{"formula": "tetragonal K2PtI6 (dipotassium hexaiodoplatinate)", "sg": "P4/mnc, No. 128", "xc": "HSE06", "computed band gap [eV]": 1.45, "measured": "band gap 1.36 eV (powder)"}